Computed values

Task: estimate the DFT-PBE result for In2Ge2O7 (Fd-3m, #227) (-1.2% [111] uniaxial strain).
Answer: atomic volume 11 Å³ per atom
Measurements on unstrained In2Ge2O7 (C2/m) find a volume of 12.54 Å³/atom (diffraction).

Task: estimate the PET-OMat-S (machine-learned potential) result for α′-FeCo.
Answer: atomic volume 11 Å³ per atom
As measured, FeCo (Pm-3m) has a volume of 11.66 Å³/atom (diffraction).

Task: estimate the GFN1-xTB (tight binding) result for SiSn (P63mc, #186).
Answer: atomic volume 28 Å³ per atom

Q: What does PET-MAD-S 1.6 (machine-learned potential) give for W2SO9 (P4/mmm, #123)?
A: The atomic volume is 12 Å³ per atom.

Q: What does CHGNet 0.3.0 (machine-learned potential) give for Ti3B2Si (P63/mmc, #194) ((0001)-plane biaxial strain: -1.6%)?
A: The atomic volume is 13 Å³ per atom.

Task: estimate the rev-vdW-DF2 result for Ge2SbPTe5 (P3m1, #156).
Answer: atomic volume 28 Å³ per atom

Q: What does MACE-MPA-0 (machine-learned potential) give for SrCa2Ni3O6 (Cmmm, #65)?
A: The atomic volume is 13 Å³ per atom.

Task: estimate the PET-OMat-S (machine-learned potential) result for Hf2CSi (R-3m).
Answer: atomic volume 16 Å³ per atom

Q: What does DFT-PBEsol give for Ge2N2O (Cmc21, #36) (+3% [010] uniaxial strain)?
A: The atomic volume is 14 Å³ per atom.
As measured, unstrained Ge2N2O (Cmc21) has a volume of 13.68 Å³/atom (diffraction).

Task: estimate the DFT-PBEsol result for Na2AuScF6 (Fm-3m).
Answer: atomic volume 17 Å³ per atom

Q: What does MACE-MPA-0+D3(BJ) (machine-learned potential) give for GaAl3N4 (P-4m2, #115) (under 10 GPa)?
A: The atomic volume is 10 Å³ per atom.

Task: estimate the r²SCAN+rVV10 result for Pb2TiSnO6 (I4mm, #107) (under 6 GPa).
Answer: atomic volume 12 Å³ per atom

Task: estimate the DFT-PBE result for Ge8S3Se5 (C2/m, #12) (under 0.5 GPa).
Answer: atomic volume 21 Å³ per atom

Q: What does DFT-PBEsol give for HfPtSe2Te2 (P2/m)?
A: The atomic volume is 24 Å³ per atom.

Q: What does DFT-PBEsol give for Cu (Fm-3m, #225)?
A: The atomic volume is 11 Å³ per atom.
In the lab, it shows a volume of 11.49 Å³/atom (180 K, diffraction).

Task: estimate the DFT-r2SCAN result for Si6GeC5 (P31m, #157) (+3% [11-20] uniaxial strain).
Answer: atomic volume 12 Å³ per atom

Q: What does MACE-MPA-0 (machine-learned potential) give for NaLaTi2O6 (Fm-3m)?
A: The atomic volume is 12 Å³ per atom.

Q: What does PET-OMat-S (machine-learned potential) give for Y2ZnP2Br2 (R3m, #160)?
A: The atomic volume is 28 Å³ per atom.

Task: estimate the RPBE result for ZrSi3O8 (P-4m2, #115) (under 12 GPa).
Answer: atomic volume 10 Å³ per atom

Q: What does SevenNet-0 (machine-learned potential) give for Ti2NbN3 (C2/m, #12)?
A: The atomic volume is 10 Å³ per atom.

Task: estimate the DFT-PBEsol result for SrMgHfTiO6 (F-43m).
Answer: atomic volume 12 Å³ per atom

Task: estimate the SevenNet-l3i5+D3(BJ) (machine-learned potential) result for cristobalite-like BPO4.
Answer: atomic volume 11 Å³ per atom
As measured, it has a volume of 10.38 Å³/atom (diffraction).

Task: estimate the rev-vdW-DF2 result for TiSiC2 (P3m1, #156).
Answer: atomic volume 12 Å³ per atom

Q: What does DFT-PBE give for Zn4SiGe3N8 (P1, #1) (+2.4% [010] uniaxial strain)?
A: The atomic volume is 12 Å³ per atom.

Task: estimate the PET-OMat-S+D3(BJ) (machine-learned potential) result for ScInN2 (R-3m) (+0.75% biaxial strain in the (0001) plane).
Answer: atomic volume 12 Å³ per atom

Task: estimate the PBE+D4 result for Bi3Te2S (P-3m1, #164).
Answer: atomic volume 32 Å³ per atom

Q: What does PET-OMat-S+D3(BJ) (machine-learned potential) give for Mg2SiO4 (P-3m1) (+1.5% biaxial strain in the (10-10) plane)?
A: The atomic volume is 11 Å³ per atom.
In the lab, unstrained Mg2SiO4 (Pnma) shows a volume of 10.37 Å³/atom (diffraction).

Q: What does r²SCAN+D3(BJ) give for PbSnI6 (R3, #146)?
A: The atomic volume is 42 Å³ per atom.

Q: What does GFN1-xTB (tight binding) give for hexagonal diamond Sn?
A: The atomic volume is 35 Å³ per atom.
In experiments on Sn (I41/amd), the volume is 27.06 Å³/atom (298 K, diffraction).

Q: What does DFT-PBEsol give for In4PAs3 (R3m)?
A: The atomic volume is 28 Å³ per atom.

Task: estimate the r²SCAN+rVV10 result for C14 W2Ni3Si (-0.5% [0001] uniaxial strain).
Answer: atomic volume 12 Å³ per atom

Q: What does SevenNet-l3i5 (machine-learned potential) give for GaAs (P63/mmc, #194) (under 12 GPa)?
A: The atomic volume is 17 Å³ per atom.
When GaAs (F-43m) at ambient pressure is measured, the volume is 22.59 Å³/atom (diffraction).